Calculated properties

With r2SCAN+rVV10, we obtain for the (0001) rhombohedral As₂Te₃ surface a valence band maximum below the vacuum level of 4.99 eV. Calculations on the Ag-Au-Zn compound AgAuZn₂ [Fm3̄m, No. 225] with r²SCAN yield a density of 11.66 g/cm3, a formation energy ΔE_cp relative to the most competing phases of -5 meV per atom, a cohesive energy (E_coh) of 2.47 eV/atom and a density of states at the Fermi level of 0.23 per eV per atom. With r²SCAN, we obtain for Sr₂C₁₂HF [P3m1, No. 156] a density of 3.09 g/cm3, a formation energy ΔE_cp relative to the most competing phases of 17 meV per atom, a cohesive energy (E_coh) of 6.62 eV/atom and a density of states at the Fermi level of 0.15 per eV per atom. With HSE06, we obtain for CaGdTiNbO₇ [Imma, No. 74] a calculated E_g of 4.31 eV. With r2SCAN+U, we obtain for Mg6MnO8 [Fm-3m] a site magnetic moment (max.) of 2.65 Bohr magnetons, a μ_0M of 0.00 T and an energy by which FM order is favored over the best competing order of -2 meV per magnetic atom. With r²SCAN, we obtain for the Fe-Co-Ga compound FeCo₅Ga₄ [P4/mmm, No. 123] a principal plasma energy ratio ħω_p,mid/ħω_p,max of 1, a total solar absorptance of a smooth, flat surface of 46 %, a luminous transmittance in daylight (10 nm film) of 22 %, a negative of the ratio of the real to the imaginary part of the permittivity at 555 nm of 0.00, an optical reflectance for 555 nm light of 52 % and a reflectance contrast between polarisations at 555 nm of 0 points. With r²SCAN, we obtain for Cs2Zn5As4 [Cmcm] a density of 5.82 g/cm3 and a formation energy ΔE_cp relative to the most competing phases of 32 meV per atom. Calculations on the (0001) surface of HgTiO3 [R-3] with r²SCAN yield a valence band maximum below the vacuum level of 6.23 eV. With r²SCAN, we obtain for ordered Hf₀.₇₅Zr₀.₂₅O₂ [Pnnn, No. 48] a volume per atom of 11.1 Å^3/atom. Calculations on ZnGa₂SiAs₄ [I4̄2m, No. 121] (temperature: 300) with r²SCAN yield a lattice thermal conductivity along [001] at 300 K obtained by solving the BTE with r2SCAN force constants of 24.76 W/(m K). With r2SCAN+U, we obtain for Mn₂HF₃ [Cmcm, No. 63] a site magnetic moment (max.) of 4.10 Bohr magnetons, a μ_0M of 0.00 T and an energy by which FM order is favored over the best competing order of -26.5 meV per magnetic atom. Calculations on platinum tin oxide (Pt₂SnO₆) [P3̄1m, No. 162] with r²SCAN yield a net spin moment of 0.00 μ_B/atom. Calculations on ordered PtTe₀.₂₅Se₀.₇₅ [R3m, No. 160] with vdW-DF3-opt2 yield a density of 11.58 g/cm3, a formation energy ΔE_cp relative to the most competing phases of 44 meV per atom and a density of states at the Fermi level of 0.56 per eV per atom. Calculations on PdCu3Zn4 [I4/mmm] with r2SCAN, for the best-conducting or the mean polarisation yield a lowest plasmon energy for the electric field along the most conductive direction or averaged over directions of 12.53 eV. With r2SCAN+U, we obtain for magnesium nickel oxide (Mg₃Ni₄O₈) [R3̄m, No. 166] (temperature: 300) a relative weight of four-phonon processes in the scattering of heat-conducting phonons at 300 K (r2SCAN+U Boltzmann transport) of 3.0 % and a r2SCAN+U BTE phonon MFP at 50% thermal conductivity accumulation at 300 K of 59.8 nm. With HSE06, we obtain for wurtzite GaSb a calculated E_g^dir of 0.70 eV, a density of 5.50 g/cm3 and a formation energy ΔE_cp relative to the most competing phases of 12 meV per atom. Measurements on GaSb (F-43m) find a density of 5.61 g/cm³ (300 K). Measurements on GaSb (P63mc) find a band gap of 0.84 eV (nanostructure, monochromated valence EELS onset).